First-principles data

| compound | symmetry | system | functional | remark | result | measured |
|---|---|---|---|---|---|---|
| Mo interstitial in a-Si₄O₅N₂ | - | Fermi level at mid-gap | PBEsol on r2SCAN geometries | not checked against measurements; a learned potential made the glass; no lower charge was tried | most stable charge state 0.00 e | - |
| gas-phase dissociation GaMe2(hfac) → GaMe(hfac) + CH3 | - | hfac: hexafluoroacetylacetonato | B2GP-PLYP-D3(BJ)//ωB97X-D3(BJ) | not checked against measurements | bond dissociation energy at 0 K 3.00 eV | - |
| free-standing Hf₀.₅Zr₀.₅O₂ slab (parent phase: monoclinic P21/c, orientation: (1̄11), cation layers: 2) | - | Hf and Zr in alternate planes, with 4 × (O replaced by 2 F) on each face per 44 Å² cell | one-shot HSE06 on r2SCAN+rVV10 orbitals and geometries | not checked against measurements; it may have no barrier to the lower form; only metastable; the k-mesh can miss a band edge | ionisation energy (face with the higher vacuum level) 10.93 eV; ionisation energy (face with the lower vacuum level) 10.38 eV; electron affinity (face with the higher vacuum level) 4.61 eV; electron affinity (face with the lower vacuum level) 4.06 eV; theoretical band gap (counting any surface states) 6.32 eV | - |
| Li₂AgSn | F4̄3m | - | DFT (PBEsol) | - | lattice constant a 6.482 Å | a = 6.552 Å (diffraction) |